DFT results

According to DFT-r2SCAN, the hcp Cu (0001) surface (No. 194) (12.3 Å thick film) has a near-Fermi-level density of states (DOS, window half-width ≈ 0.2 eV) of 0.324 states/eV per atom.
At the DFT-PBEsol level, the (100) surface of Zr2Ti2NbN5 (C2/m) (17.9 Å film) shows a near-Fermi-level density of states (DOS, window half-width ≈ 0.2 eV) of 0.392 states/eV per atom.
According to DFT-r2SCAN, CsCl-type FeAl has a near-Fermi-level density of states (DOS, window half-width ≈ 0.2 eV) of 1.018 states/eV per atom, a mean magnitude of the group velocity on the Fermi surface of 3.205 10⁵ m/s, a spin polarisation near the Fermi level of -81.94 % and a maximum spin magnetic moment on a single atom of 0.860 μ_B. When it is measured, the ordered moment is 0 μB (for Fe).
At the DFT-PBE level, the D024 HfPd$_3$ (0001) surface (7.0 Å thick film) shows a near-Fermi-level density of states (DOS, window half-width ≈ 0.2 eV) of 0.372 states/eV per atom.